formula & symmetry & case & measured & method & remark & result \\
\hline
InTlSr$_{2}$Cl$_{6}$ & R3 & - & - & DFT (LDA) & doubtful: it includes the strain energy of another functional's geometry & formation energy -1.9 eV per atom \\
LaH$_{2}$I & P$\bar{3}$m1 & +5.4% shear strain between [11-20] and [0001] & - & HSE06+D3 & - & calculated bandgap energy 3.0 eV \\
rock-salt barium telluride & - & +3% biaxial strain in the (110) plane & - & HSE06@PBE & - & calculated direct gap E$_{g}$,dir 2.494 eV \\
Pb$_{3}$SiO$_{8}$ & R$\bar{3}$ & - & - & DFT (r2SCAN) & - & volume per atom 11 Å³ per atom \\
ordered Cd$_{0.5}$Zn$_{0.5}$S$_{0.5}$Se$_{0.5}$ & P$\bar{6}$m2 & - & Cd0.5Zn0.5S0.5Se0.5 (wurtzite, P63mc): band gap 2.43 eV (film, 300 K, optical transmission) & hybrid DFT (HSE06) & - & calculated bandgap energy 1.2 eV \\
ordered BeSe$_{0.5}$Te$_{0.5}$ & P$\bar{4}$m2 & - & - & DFT (r2SCAN) & - & volume per atom 20 Å³ per atom \\
BaSi$_{2}$ (barium disilicide) & P6/mmm & -1% uniaxial strain along [11-20] & unstrained BaSi2 (P6/mmm): a = 4.39, c = 4.83 Å (diffraction); unstrained BaSi2 (orthorhombic BaSi2 type, Pnma): density 3.54 g/cm³ & DFT (r2SCAN) & - & lattice parameter along the a axis 4.133 Å; lattice parameter c 5.118 Å; ρ$_{calc}$ 4.282 g/cm3; mean nearest-neighbour (NN) spacing 2.743 Å; shortest Si–neighbor distance in the first coordination shell 2.374 Å; distance from silicon to the furthest atom in its first coordination sphere 2.378 Å \\
K$_{2}$CsI$_{3}$ & P$\bar{3}$m1 & - & - & vdW-DF & - & volume per atom 51 Å³ per atom \\
La2CuZn & Pmm2 & - & - & DFT-PBEsol & - & volume per atom 23 Å³ per atom \\
CuRh$_{2}$W & I4/mmm & - & - & DFT (r2SCAN) & - & minimum optical phonon frequency ω$_{min}$ at the Γ point (imaginary modes negative) 136.8 cm⁻¹ \\
hexagonal SnNi$_{3}$ & - & +0.8% biaxial strain in the (0001) plane & - & DFT (r2SCAN) & - & perpendicular strain ε$_{⊥}$ along the (0001) normal -0.587 % \\
PdRb$_{2}$AsP & P2$_{1}$/m & - & - & DFT (r2SCAN) & - & maximum zone-centre vibrational frequency of the computational cell 405.7 cm⁻¹; mixing enthalpy with respect to Cmcm Rb$_{2}$PdP$_{2}$ and Cmcm Rb$_{2}$PdAs$_{2}$ 6.526 meV per atom \\